Simulation summary

compound; symmetry; case; theory; remark; volume [Å³/atom]; measured
Cd3 Pt3 Sb1 Sn1; Pmm2, No. 25; -; GGA-PBE; -; 22; -
ordered Mg₀.₅Zn₀.₅O; Cm, No. 8; ε_biax = +0.5% in the (010) plane; GGA-PBEsol; -; 12; -
Ca1 O6 Pb1 Ti2; P4/mmm, No. 123; at 3 gigapascals; SevenNet-0 (machine-learned potential); -; 12; -
ordered Ge₀.₅Sn₀.₅O₂; P3̄m1, No. 164; at 2 gigapascals; PET-OMAD-S (machine-learned potential); -; 24; -
Co1 Pt2 Ru1 Si4; Pm, No. 6; at 3 gigapascals; GGA-PBEsol; -; 13; -
Co9 Ta2 Ti1; P4/mmm, No. 123; at 2.5 gigapascals; EAM (force field); -; 12; -
Ga3AlN4; P3m1; -; GGA-PBEsol; -; 11; -
delta-WN; -; ε_biax = +2.4% in the (0001) plane; PET-MAD-S 1.6 (machine-learned potential); -; 10; unstrained WN (P-6m2): volume = 10.23 Å³/atom (diffraction)
Co3 Cu3 Fe2; P4mm, No. 99; -; GGA-PBE; -; 12; -
Co1 Ru1 Si4; R3̄m, No. 166; -; GGA-PBEsol; -; 14; -
FeCo2Pt; C2/m; -; PET-OMat-S (machine-learned potential); -; 13; -
As1 H8 Na2 O10 P1; Pm, No. 6; at 3 gigapascals; LAK; doubtful: the cell isn't fully relaxed; 9; -
L12 Pd3Fe; Pm-3m; +2.4% biaxial strain in the (001) plane; PET-OMat-S (machine-learned potential); -; 15; -
ZrSiO4; I41/amd; +1.5% uniaxial strain along [001]; PET-OMat-S (machine-learned potential); -; 11; unstrained ZrSiO4 (I41/amd): volume = 10.91 Å³/atom (diffraction)
Cr1 Mo5 N8 W2; Pm, No. 6; -; GGA-PBEsol; -; 10; -
As1 Ga1; R3̄m, No. 166; -; GFN1-xTB (tight binding); -; 25; As1 Ga1 (F-43m): volume = 22.59 Å³/atom (diffraction)
Co1 Fe2 Ni1; P4/mmm, No. 123; -; GGA-PBE; -; 11; -
CaZn2Sb2; P-3m1; +1.5% biaxial strain in the (0001) plane; GGA-PBE; -; 27; unstrained CaZn2Sb2 (P-3m1): volume = 25.50 Å³/atom (diffraction)
Al5 Rh1; Amm2, No. 38; uniaxially strained by -1.5% along [010]; MACE-MPA-0 (machine-learned potential); -; 15; -
In1 Pb1 S2; P4/mmm, No. 123; -; AM05; -; 24; -
O2 Ti1; Fd3̄m, No. 227; ε_biax = +2.25% in the (001) plane; PET-OMAD-S (machine-learned potential); -; 24; unstrained O2 Ti1 (P42/mnm): volume = 10.41 Å³/atom (diffraction)
B1 N1 O2; Pmm2, No. 25; -; GGA-PBE; -; 10; -
N3 Ta1 Ti2; R32, No. 155; -; rSCAN; -; 10; -
Mg1 Na1 Sb1; P4/nmm, No. 129; ε_biax = -3.6% in the (001) plane; MS2; -; 26; unstrained Mg1 Na1 Sb1 (P4/nmm): volume = 27.57 Å³/atom (diffraction)
Fe1 Ni1 S2 Ta2; Pm, No. 6; -; GGA-PBE; -; 15; -
rock salt MgO; -; uniaxially strained by +1.5% along [110]; PW91; -; 10; unstrained MgO (Fm-3m): volume = 9.31 Å³/atom (296 K, diffraction)
As3 Ga1 In2; P6₃mc, No. 186; ε_biax = +0.5% in the (0001) plane; GGA-PBE; -; 28; -
NbOBr3; C2/m; -; r2SCAN+D3(BJ); -; 25; -
ordered Ga₀.₅Al₀.₅N; R3̄m, No. 166; -; WC; -; 9; -
Ga1 N2 Y1; R3m, No. 160; -; GGA-PBE; -; 15; -
ordered AlAs₀.₅Sb₀.₅; P3m1, No. 156; -; SCAN; -; 26; -
double perovskite La2CrFeO6; R-3; +1.5% uniaxial strain along [1-100]; GGA-PBEsol; -; 12; -